Calculated properties

RPBE run on Hf2Si2W (space group P4/mbm, tetragonal) finished: hydrogen adsorption energy calculated with the RPBE functional = -1.06 eV
hybrid DFT (HSE06) run on BeSO4 (space group I-4) finished: atomic volume = 12.0 Å³/atom [experiment: volume = 11.59 Å³/atom (diffraction)]
RPBE run on In3SrZn (space group I4mm, tetragonal), (1 1 2) surface (remark: on the Zn side of (112), N next to Sr and Zn, H to In, Sr and Zn) finished: RPBE dissociative adsorption energy of NH3 (adjacent fragments) = 0.05 eV
DFT (r2SCAN) run on Pb5Zr2Ti3O15 (space group Cm), (11-2) surface finished: specific surface energy = 0.88 J m⁻²
hybrid DFT (HSE06) run on β-AlCaF5 finished: calculated energy band gap = 9.65 eV
DFT (r2SCAN) run on Ca3Ga2Ge3 (space group Pnma, orthorhombic), (2 0 1) surface finished: specific surface energy = 0.89 J m⁻²
DFT (r2SCAN) run on AlCo2Pr2 (space group Immm, orthorhombic), (0 1 1) surface finished: specific surface energy = 0.97 J m⁻²
DFT (r2SCAN) run on Al2C2V3W (space group P3m1, trigonal) finished: G = 138 GPa, modulus of elasticity in tension = 336 GPa
RPBE run on GeSc2Zn3 (space group Pmc21, orthorhombic), (0 1 1) surface finished: RPBE E_ads(N2, molecular) = -0.77 eV
HSEsol run on Ti3GeO8 (space group C222) finished: calculated smallest valence-to-conduction band separation at the same k-point = 4.07 eV, density ρ = 4.38 g/cm³, E_hull (compound itself excluded from the hull) = 32 meV atom⁻¹
r2SCAN+rVV10 run on Ca2MgCu2 (space group C2/c) finished: calculated energy band gap = 0.00 eV
r2SCAN+rVV10 run on AuGeTe (space group Pca21, orthorhombic), (0 1 0) surface finished: specific surface energy = 0.37 J m⁻²
a learned potential run on BeHgTe2 (space group I-42d, tetragonal), pair: Be Hg finished: minimum MLIP antisite pair formation energy (cells relaxed with the MLIP, not with DFT) = 0.46 eV, energy above the parent crystal of the most favorable other chemical ordering, from a machine-learning interatomic potential in cells optimized by it and not by DFT (smallest cells, or any if clearly below the parent) = 22 meV atom⁻¹
DFT (r2SCAN) run on In2Te (space group P-3m1), (10-10) surface finished: WF = 3.81 eV
DFT (r2SCAN) run on BaMg6Si2 (space group C2/m, monoclinic), (3 1 -1) surface finished: WF = 3.32 eV
DFT (r2SCAN) run on AgAl2La (space group Cmcm, orthorhombic), (1 1 0) surface finished: specific surface energy = 1.19 J m⁻²
DFT (r2SCAN) run on Ga3NiZr2 (space group Cm, monoclinic), (2 0 -1) surface (remark: on the first side of (20−1), with the saddle 0.37 eV below the gas) finished: energy barrier for dissociating gaseous NH3 on the surface (r²SCAN) = 0.00 eV
DFT (r2SCAN) run on RuW31 (space group Fm-3m, cubic) finished: K0 = 317 GPa
r2SCAN+rVV10 run on I5PSr4 (space group C2/m, monoclinic) finished: K0 = 20 GPa
DFT (r2SCAN) run on Mo12NiSi3 (space group Pmmm, orthorhombic) finished: density ρ = 9.26 g/cm³, E_hull (compound itself excluded from the hull) = 18 meV atom⁻¹, energy of cohesion = 5.63 eV atom⁻¹, DOS at the Fermi level = 0.45 per eV per atom
r2SCAN+rVV10 run on Ruddlesden–Popper Ba3O7Zr2, treated as non-magnetic finished: formation energy per atom = -3.54 eV atom⁻¹
DFT (r2SCAN) run on BaBAsO5 (space group P3121) finished: density ρ = 4.57 g/cm³, E_hull (compound itself excluded from the hull) = -22 meV atom⁻¹, energy of cohesion = 5.56 eV atom⁻¹
DFT (r2SCAN) run on PbSc3N2 (space group P63/mmc) finished: formation energy per atom = -1.63 eV atom⁻¹
r2SCAN+rVV10 run on Be2HgTe3 (space group Cc, monoclinic) finished: K0 = 54 GPa
r2SCAN+rVV10 run on ThGe2 (space group Cmmm), (111) surface finished: specific surface energy = 1.27 J m⁻²
a calculation of effective masses (r2SCAN on HSE06's structure, without spin-orbit coupling) run on K2O4SiZn (space group Pca21, orthorhombic) finished: splitting between the top two valence bands at the VBM = 0.03 eV
DFT (r2SCAN) run on PtZr2 (space group I4/mcm, tetragonal) finished: atomic volume = 20.3 Å³/atom
DFT (r2SCAN) run on Au3Rb2 (space group Immm, orthorhombic) finished: atomic volume = 29.2 Å³/atom [experiment: volume = 28.51 Å³/atom (diffraction)]
r2SCAN+rVV10 run on K2O3Se (space group P-3, trigonal) finished: magnetic moment = 0.00 μB per atom
r2SCAN's bands with HSE06's correction to the gap (without spin-orbit coupling) run on Cd5TeSe4 (space group P3m1), temperature: 300, doping: 20 finished: calculated bandgap used in the calculation (negative if the bands overlap) = 0.86 eV
hybrid DFT (HSE06) run on MoN2Ti (space group P-6m2, hexagonal), treated as non-magnetic finished: atomic volume = 9.5 Å³/atom
r2SCAN+U+rVV10 run on LiMg3O5V (space group Cm, monoclinic) finished: largest site-resolved magnetic moment = 1.52 μ_B, magnetization = 0.00 T, ferromagnetic stabilization energy relative to the lowest competing magnetic order = -24 meV per magnetic atom